Within PBE0@PBE, an atomically thin sheet of In5GaTe6 is found to have a valence band maximum below the vacuum level of 6.1 eV.
The (110) surface of zinc-blende CdTe in F-43m (9.2 Å film) was studied in GGA-PBE, where its valence band maximum below the vacuum level equals 5.2 eV. In experiments on it, the ionisation energy is 5.78 eV ((110) face, photothreshold).
Within GGA-PBE, a (10-10)-oriented surface of magnesium monosulfide (MgS) in P63mc (d_slab = 3.5 Å) is found to have a valence band maximum below the vacuum level of 4.7 eV.
Within GGA-PBEsol, a (010)-oriented surface of YScIn2N4 in C2/m (d_slab = 6.7 Å) is found to have a valence band maximum below the vacuum level of 4.1 eV.
Within HSE06@PBE, a sheet of Ga8TeSe3S4 (remark: doubtful) is found to have a valence band maximum below the vacuum level of 6.1 eV.
Within GGA-PBE, a (11-20)-oriented surface of ordered Sc0.25In0.25Al0.5N in P3m1 (d_slab = 6.6 Å) is found to have a valence band maximum below the vacuum level of 4.8 eV.
Within PBE0, the (11-20) surface of Pb5SSe2Te2 in R3m (6.6 Å film) is found to have a valence band maximum below the vacuum level of 5.1 eV.
Within HSE06@PBE, a (0001)-oriented surface of low quartz (silicon(IV) oxide) (d_slab = 9.2 Å) is found to have a valence band maximum below the vacuum level of 9.8 eV. In the lab, SiO2 (amorphous) shows an ionisation energy of 9.4 eV.
A (11-20)-oriented surface of ordered CdS0.5Se0.5 in P3m1 (d_slab = 8.4 Å) was studied in r²SCAN, where its valence band maximum below the vacuum level equals 6.2 eV.
Within LAK, a (001)-oriented surface of tetragonal barium dioxide in I4/mmm (d_slab = 6.8 Å) is found to have a valence band maximum below the vacuum level of 4.7 eV.
Within HSE06@PBE, the (100) surface of SnSiO4 in P-421m (6.7 Å film) is found to have a valence band maximum below the vacuum level of 9.0 eV.
A (110)-oriented surface of ordered Ge0.5Si0.5O2 in C2221 (d_slab = 10.0 Å) was studied in GGA-PBEsol, where its valence band maximum below the vacuum level equals 8.1 eV.
A (10-10)-oriented surface of lanthanum yttriate (LaYO3) in R32 (d_slab = 3.5 Å) was studied in GGA-PBEsol, where its valence band maximum below the vacuum level equals 5.0 eV.
A (11-20)-oriented surface of PbSnSSe in R3m (d_slab = 8.5 Å) was studied in GGA-PBE, where its valence band maximum below the vacuum level equals 4.5 eV.
A (11-20)-oriented surface of ordered AlP0.5Sb0.5 in R3m (d_slab = 12.4 Å) was studied in LAK, where its valence band maximum below the vacuum level equals 5.1 eV.
A (10-10)-oriented surface of B4 zinc monoxide (d_slab = 8.5 Å) was studied in optB88-vdW, where its valence band maximum below the vacuum level equals 5.9 eV. Experimentally, it has an ionisation energy of 8 eV ((10-10) face).
Within HSE, a (11-20)-oriented surface of ordered Sn0.5Ge0.5Se0.5Te0.5 in R3m (d_slab = 19.1 Å) is found to have a valence band maximum below the vacuum level of 4.9 eV.
A (11-20)-oriented surface of ordered Ga0.5Al0.5Sb in R3m (d_slab = 11.0 Å) was studied in revPBE, where its valence band maximum below the vacuum level equals 4.4 eV.
Within GGA-PBE, a (11-20)-oriented surface of ordered In0.2Ga0.2Al0.6As in R3m (d_slab = 4.1 Å) is found to have a valence band maximum below the vacuum level of 5.4 eV.
Within PBE0@PBE, a (001)-oriented surface of orthorhombic barium metagermanate (d_slab = 6.4 Å) is found to have a valence band maximum below the vacuum level of 6.9 eV.
Within r²SCAN, the (100) surface of CsAlBr4 in Pnma (12.6 Å film) is found to have a valence band maximum below the vacuum level of 7.1 eV.
Within RPBE, an atomically thin sheet of alpha-plumbous oxide (2-layer-thick film) is found to have a valence band maximum below the vacuum level of 4.0 eV.
A (100)-oriented surface of CuBiOTe in P4/nmm (d_slab = 4.1 Å) was studied in r²SCAN, where its valence band maximum below the vacuum level equals 3.9 eV.
Within GGA-PBEsol, a (10-10)-oriented surface of mercury(II) sulfide (HgS) in P63mc (d_slab = 3.6 Å) is found to have a valence band maximum below the vacuum level of 5.1 eV. When HgS (phase not stated) is measured, the ionisation energy is 5.9 eV (photoelectric threshold).